CeBe13 (Fm-3c): calculated and measured properties

Density: calculated: r²SCAN 3.12 g/cm³ | lab: 3.041 g/cm³ (X-ray density)
Band gap: calculated: r²SCAN 0.00 eV | lab: 0 eV (a metal, no gap)
Volume: calculated: r²SCAN 9.77 Å³/atom | lab: 9.97 Å³/atom (100 K, diffraction)